Computed values

crystal & symmetry & system & method & remark & ω_max(Γ) [1/cm] & expt. \\
\hline
KCu3O2 (potassium copper oxide) & R-3m, rhombohedral & - & MACE-MPA-0 (machine-learned potential) & without LO-TO splitting & 614 & - \\
zirconium germanate (ZrGeO4) & Cmmm, orthorhombic & - & GGA-PBE & without LO-TO splitting & 756 & ZrGeO4 (I41/a): highest zone-centre phonon 802 cm⁻¹ (powder, Raman spectroscopy) \\
cesium tin(IV) iodide double perovskite & - & under uniaxial strain of -1% in the [001] direction & PET-OMAD-S+D3(BJ) (machine-learned potential) & without LO-TO splitting & 168 & - \\
CdNiSeTe & R3m, rhombohedral & - & PET-OMat-S (machine-learned potential) & without LO-TO splitting & 209 & - \\